Simulation summary

According to vdW-DF2, hexagonal C2SiTa4Zn [P-6m2] has a density of states within about 0.4 eV of the Fermi level of 0.420 states/eV per atom.
According to r²SCAN, Sr2CdSi2O7 [P-421m] has a density of 4.235 g/cm³, a mean distance to the nearest neighbour of 1.823 Å, a lattice constant a of 8.293 Å, a lattice constant c of 5.197 Å and a mean distance from Cd to its 4 nearest neighbours of 2.152 Å.
According to PBE, a rocksalt CTa(001) slab (thickness t = 17.9 Å) has a work function of 3.60 eV. Experiment gives it a work function of 4.3 eV ((001) face, experiment quoted from Aizawa).
At the PBEsol level, a neutral platinum vacancy (V(Pt)) (5-fold site) in orthorhombic MoPt2Si3 [Pmc21] (24-atom supercell) shows a density of states within about 0.4 eV of the Fermi level of 0.211 states/eV per atom.